NiTc3(30-31) slab (space group P63/mmc), non-spin-polarized by r2SCAN => surface formation energy 3.09 J/m^2
thortveitite-type In2Ge2O7 (space group C2/m) by r2SCAN => atomic volume 13.0 Å^3/atom [expt.: volume 12.54 Å³/atom (diffraction)]
BiScSiO5 (space group P21/c) by r2SCAN => formation enthalpy -2.79 eV/atom
BiLiSr4Te3(0 0 1) slab (space group Pmmn) by r2SCAN => surface formation energy 0.38 J/m^2